{"compound": "orthorhombic Ni2Ge (dinickel germanide)", "space_group": "Pnma", "method": "PET-MAD-S 1.6 (machine-learned potential)", "volume [Å³/atom]": 11.5}
{"compound": "Fe2Si5", "space_group": "P4/mmm", "system": "+3% biaxial strain in the (001) plane", "method": "GGA-PBE", "strain normal to the (001) plane [%]": -1.174}
{"compound": "tetragonal ordered CdSe0.8Te0.2", "space_group": "I-4m2", "method": "PET-OMat-S+D3(BJ) (machine-learned potential)", "volume [Å³/atom]": 29.8}
{"compound": "monoclinic LiCrS2", "space_group": "C2/m", "system": "-1.6% biaxial strain in the (001) plane", "method": "GGA-PBEsol", "largest spin moment on one atom [μB]": 2.619, "energy relative to the unstrained cell [meV/atom]": 4.121, "mean in-plane stress, positive in tension [GPa]": -2.690, "experiment": "unstrained LiCrS2 (P-3m1): ordered moment 2.26 μB (powder, for Cr, neutron diffraction)"}